Crystal, Space group, System, Method, Mean atomic volume [Å^3/atom], experimental value
CsInMo2O8, "P-3m1, trigonal", -, DFT-r2SCAN, 20.2, -
ThOs2Si2, "I4/mmm, tetragonal", -, DFT-r2SCAN, 17.4, -
CuScS2, "P3m1, trigonal", NM calculation, r²SCAN+rVV10, 17.9, CuScS2 (P3m1): volume = 18.40 Å³/atom (diffraction)
CuAu-I GaAlAs2, -, -, r²SCAN+rVV10, 22.6, -
YGaSe2, "R-3m, rhombohedral", -, r²SCAN+rVV10, 26.0, -
CaCeBi2O6, Pm, -, DFT-r2SCAN, 16.9, -
Ba2La2Cu13, R-3m, -, DFT-r2SCAN, 22.2, -
RaUO4, "R-3m, rhombohedral", -, r²SCAN+rVV10, 15.4, -
PbZrF6, "C2/m, monoclinic", -, DFT-r2SCAN, 13.9, -
Be3ZrTe5, "P3m1, trigonal", -, DFT-r2SCAN, 25.3, -
ThOSe, P4/nmm, -, r²SCAN+D4, 19.1, volume = 19.10 Å³/atom (diffraction)
MgIrPtSi2, P4/nmm, -, DFT-PBEsol, 15.9, -
BaYI5, P21/m, -, r²SCAN+rVV10, 41.9, -
ThZnPN, "P4/nmm, tetragonal", -, DFT-r2SCAN, 18.0, -
ScOF, Fddd, -, DFT-r2SCAN, 11.6, ScOF (P21/c): volume = 11.46 Å³/atom (diffraction)
PdWS2, "P6_3mc, hexagonal", -, r²SCAN+rVV10, 15.8, -